formula; space group; theory; mean atomic volume [Å³ per atom]; measured
WCl6; R-3; PBE0; 35.3; volume = 25.50 Å³/atom (diffraction)
L12 YPd₃; Pm3̄m; LDA; 16.2; volume = 16.89 Å³/atom (diffraction)